PET-OMat-S+D3(BJ) (machine-learned potential) run on yttrium scandate (#194), (0001) plane strained biaxially by +3% finished: E_strain = 19.35 meV/atom, mean in-plane stress σ_∥ (positive = tensile) = 7.236 GPa
DFT (PBE) run on TaW4N5 (P-6m2) (remark: doubtful: it includes the strain energy of another functional's geometry) finished: heat of formation = -0.28 eV atom⁻¹
DFT (PBEsol) run on CsTaTe3 (P63/mmc) finished: Debye characteristic temperature from elastic data = 125.7 K
PBE+D3(BJ) run on ordered In0.25Ga0.5Al0.25Se (#156), (0001)-plane biaxial strain: +2%, cell clamped out of plane finished: calculated energy gap = 0.52 eV
DFT (PBEsol) run on Al3Nb2Ti3 (#193), (10-10) plane strained biaxially by +1.5% finished: lattice parameter c = 5.243 angstrom, theoretical density = 4.958 g/cm^3, mean NN distance = 2.651 angstrom, shortest Ti–neighbor distance in the first coordination shell = 2.649 angstrom, longest Ti–neighbour distance in the first coordination sphere = 3.376 angstrom, ε_zz (z normal to the (10-10) plane) = -1.593 %
GW (G₀W₀@PBE) run on hafnium oxide (#137), -1% axial strain in the [001] direction finished: calculated minimum direct band gap = 6.298 eV; vs experiment: unstrained HfO2 (monoclinic, P21/c): smallest direct gap 5.61 eV (powder, 300 K, diffuse reflectance)
WC run on HoB2 (P6/mmm) finished: total magnetic moment per atom = 1.27 μB/atom; vs experiment: saturation moment per atom 3.003 μB (single crystal, 2 K, SQUID magnetization at 5 T along the easy axis)
DFT (PBE) run on diamond-cubic Ge (Fd-3m) (remark: doubtful) finished: theoretical density = 5.053 g/cm^3; vs experiment: density 5.323 g/cm³ (diamond cubic, 293 K)
DFT-LDA run on NbSeTe, freestanding sheet, constrained to the MoSeTe lattice finished: electronic DOS in a window of about ±0.2 eV centered on the Fermi energy = 1.536 states/eV per atom
PET-OMat-S (machine-learned potential) run on GaIn2AsSb2 (#44), (010) plane strained biaxially by +1.2% (remark: without LO-TO splitting) finished: top zone-centre optical mode = 201 cm^-1
r2SCAN meta-GGA run on VSrAs2 (#14) finished: average distance from the As site to its 2 nearest neighbors = 2.370 angstrom
DFT (PBE) run on In3GaAlSb5 (P1), Cm order with 42% unlike pairs finished: cell length a = 4.565 angstrom, b = 7.935 angstrom, lattice parameter c = 10.24 angstrom, theoretical density = 5.149 g/cm^3, mean NN distance = 2.749 angstrom
PBE+D3 run on HgCd2S2Se (P3m1), -2.4% biaxial strain in the (0001) plane finished: calculated minimum direct band gap = 0.199 eV
DFT-LDA run on LiInO (#123) finished: minimum optical phonon frequency ω_min at the Γ point (imaginary modes negative) = 80.53 cm^-1
r2SCAN meta-GGA run on Cu2Co (#225) finished: electronic DOS in a window of about ±0.2 eV centered on the Fermi energy = 0.397 states/eV per atom, spin polarization ratio near the Fermi energy = -26.87 %, maximum local spin moment = 1.922 μ_B
DFT (PBEsol) run on SnAgLi2 (#216) finished: heat of formation = -0.40 eV atom⁻¹
DFT (PBEsol) run on ordered AlP0.5As0.5 (#115) finished: CBM effective mass = 0.29 m₀
HSE06@PBE run on ordered GeS0.5Se1.5 (#5), (100)-plane biaxial strain: +2%, cell clamped out of plane finished: calculated energy gap = 2.71 eV
PBE+D3(BJ) run on BiSbTe3 (R3m), -1.5% biaxial strain in the (0001) plane finished: cell length a = 4.265 angstrom, lattice parameter c = 30.56 angstrom, theoretical density = 7.383 g/cm^3, mean NN distance = 3.049 angstrom, shortest Bi–neighbor distance in the first coordination shell = 3.051 angstrom, longest Bi–neighbour distance in the first coordination sphere = 3.223 angstrom
rev-vdW-DF2 run on SnGe3S4 (Pm) finished: theoretical density = 4.415 g/cm^3, mean NN distance = 2.481 angstrom, cell length a = 4.307 angstrom, b = 3.767 angstrom, lattice parameter c = 10.78 angstrom, lattice angle β of the conventional cell = 90.18 °
DFT (PBEsol) run on BaSrPt2As2 (P-3m1), -1% uniaxial strain along [11-20] finished: cell volume per atom = 24.3 A^3/atom
DFT (PBE) run on CaF2 (Fm-3m), -1% uniaxial strain along [001] (remark: without LO-TO splitting) finished: top zone-centre optical mode = 317 cm^-1; vs experiment: unstrained CaF2 (fluorite, Fm-3m): highest zone-centre phonon 323 cm⁻¹ (single crystal, 300 K, Raman spectroscopy)
DFT (PBE) run on dicesium trisulfide (#36) finished: minimum optical phonon frequency ω_min at the Γ point (imaginary modes negative) = 28.26 cm^-1
DFT-LDA run on 10H-ZnS (P63mc) finished: cell volume per atom = 19.0 A^3/atom; vs experiment: volume 19.76 Å³/atom (10-layer polytype, diffraction)
DFT (PBEsol) run on Li4Nb3Ti (#229), (111)-plane biaxial strain: -3%, cell clamped out of plane finished: electronic DOS in a window of about ±0.2 eV centered on the Fermi energy = 0.507 states/eV per atom, E_strain = 18.39 meV/atom, mean in-plane stress σ_∥ (positive = tensile) = -7.034 GPa
r2SCAN meta-GGA run on NiAs-type PtSb (#194), (0001) plane strained biaxially by -1% finished: ε_zz (z normal to the (0001) plane) = 1.020 %
PBE+U run on NiSO3 (#62) finished: total magnetic moment per atom = 0.00 μB/atom
SevenNet-l3i5 (machine-learned potential) run on ScLiCl4, freestanding sheet (remark: without LO-TO splitting) finished: top zone-centre optical mode = 363 cm^-1
DFT-LDA run on Cd2AsBr (P3m1) finished: electronic DOS in a window of about ±0.4 eV centered on the Fermi energy = 0.322 states/eV per atom
DFT (PBEsol) run on IrTe2 (P-3m1) finished: cell volume per atom = 23.8 A^3/atom; vs experiment: IrTe2 (C2): volume 23.77 Å³/atom (100 K, diffraction)
DFT-LDA run on ordered YSc2.5In0.5N4 (#65), sheared by +1.5% between the [010] and [001] axes finished: E_strain = 1.202 meV/atom, shear stress component = 2.158 GPa
DFT (PBEsol) run on Al4Ni4CoMn (#99), (001) plane strained biaxially by +3% finished: total magnetic moment per atom = 0.47 μB/atom